SnGe3SeTe3 in Pm
functional: r²SCAN
lattice constant a: 7.272 Å
lattice constant b: 4.190 Å
lattice constant c: 7.871 Å

In2Ga3As3Sb2 in Imm2, (100) surface, 4.2 Å film
functional: LDA
calculated band gap: 1.2 eV

MgZn2S2Se in Imm2, (010) surface, 11.8 Å film
functional: HSEsol
calculated band gap: 3.2 eV

TiTaNb in I4mm
functional: r²SCAN
calculated band gap: 0.0 eV

GdPdAl, (10-10) film, ≈12 Å thick, Gd → Y substitution at the outermost Gd sites
functional: GGA-PBEsol
net moment: 1.6 μB/atom

D019 La3Al(0001) surface, d_slab = 13.4 Å
functional: GGA-PBEsol
calculated band gap: 0.0 eV
experiment: bulk La3Al (P63/mmc): band gap = 0 eV (a metal, no gap)

Ti2Mo3Si4 in P21/c, (010) surface, 13.2 Å film
functional: AM05
density of states within about 0.2 eV of the Fermi level: 0.682 states/eV per atom

AsOF in Pna21, V_F×, 24 atoms/cell
functional: HSE06+D3(BJ)
calculated gap between filled and empty levels: 2.435 eV
net spin moment of the cell: 1 μB
largest spin moment on one atom: 0.413 μB